First-principles data

crystal	space group	system	observed	method	remark	result
3C-CSi	F-43m, cubic	(110) surface plane, 7.7 Å film, hydrogen-capped	bulk CSi (F-43m): band gap = 2.3 eV	HSE06@PBE	-	calculated energy band gap 3.04 eV
AlGaPSb	R3m, rhombohedral	-	-	GGA-PBE	-	unit cell dimension a 4.133 Å; lattice parameter c 20.38 Å
CoIn₂Mn	P4/mmm, tetragonal	-	-	DFT-LDA	-	net magnetization 1.05 μB/atom
Ag₃Cl₄Cu	P-43m, cubic	-	-	GGA-PBE	-	unit cell dimension a 5.888 Å
ordered In₀.₅Ga₀.₅S	P-6m2, hexagonal	neutral hydrogen at an interstitial site (Hᵢ), 32-atom cell	-	DFT-LDA	doubtful	total spin moment per cell 0.000 μ_B; maximum local spin moment 0.000 μ_B
ordered In₀.₅Ga₀.₅Sb	P3m1, trigonal	selenium substituting for antimony (SeSb) (next to 3 Ga and 1 In), 5.56% Se	-	GGA-PBEsol	-	unit cell dimension a 4.461 Å; lattice parameter c 7.313 Å; mean dopant-site bond length (CN = 4) 2.695 Å; relative change in volume per atom -0.206 %
CHfN₂Ti₂	I4/mmm, tetragonal	-	-	GGA-PBEsol	without LO-TO splitting	highest Γ-point phonon frequency 650 cm^-1
CuO₂Sn	P4mm, tetragonal	free-standing 2D crystal, 1 layer	-	rev-vdW-DF2	-	E_form -0.90 eV/atom
C₂Pa	I4/mmm, tetragonal	(001) surface plane, 9.1 Å film	-	r²SCAN	-	average distance from each atom to its closest neighbor 1.674 Å; z_max − z_min of the slab's atomic positions 7.372 Å; smallest interatomic separation 1.354 Å
MoNbSe₄	Pmma, orthorhombic	-	-	DFT-LDA	doubtful: it includes the strain energy of another functional's geometry	E_form -0.80 eV/atom
AsCd₂I	R3m, rhombohedral	neutral arsenic on the iodine site (AsI), 28-atom cell, from the pure elements	-	GGA-PBE	doubtful: it includes the strain energy of another functional's geometry	E_f 1.08 eV
HNaO	-	phosphorus substituting for oxygen (PO) in a sheet, 25% P	-	GGA-PBEsol	doubtful	work function Φ 4.62 eV
SnSiO4	Cmmm	In substituting for Si, 1 in 4	-	vdW-DF-cx	doubtful	total spin moment per cell 0.068 μ_B; maximum local spin moment 0.009 μ_B
GaSe	-	neutral gallium on the selenium site (GaSe) in a sheet, 36-atom cell, Se-rich	-	DFT-LDA	doubtful: it includes the strain energy of another functional's geometry	E_f 4.03 eV
C₂SiTi	P3m1, trigonal	-	-	r²SCAN	-	unit cell dimension a 3.184 Å; lattice parameter c 21.34 Å
Ge₂Pd₂Sr	I4/mmm, tetragonal	(100) surface plane, 8.7 Å film	-	MACE-MPA-0 (machine-learned potential)	-	E_surf 0.81 J/m2
SSeSn	C2/m, monoclinic	free-standing 2D crystal, 2 layers	-	PBEsol+D3	-	hole effective mass (harmonic mean over directions) 0.525 m_e
B₂NP	-	(11-20)-cut slab, about 7 Å thick (on the ordered crystal's own axes)	-	r²SCAN+D4	-	electron affinity χ 4.71 eV
zinc-blende AlP	-	(110) surface plane, 3.9 Å film	-	GGA-PBEsol	-	ionization potential 6.05 eV
MnP-type IrSi	-	-	-	revPBE	-	mean density of states in a window of roughly ±0.2 eV centred on E_F 0.415 states/eV per atom
Sc2GaN3	Cmc21	(100) surface, 5.4 Å film	-	GGA-PBEsol	-	electron affinity χ 2.14 eV
BiSb3Se3Te3	Cm	-	-	r²SCAN	doubtful: the gap is so narrow that the bands may be inverted	hole effective mass (harmonic mean over directions) 0.088 m_e
S₅SeW₃	-	free-standing 2D crystal	-	optB88-vdW	-	E_form -0.90 eV/atom
PtPd2	I4/mmm	(001) surface, 11.9 Å film	-	r²SCAN	-	E_surf 1.74 J/m2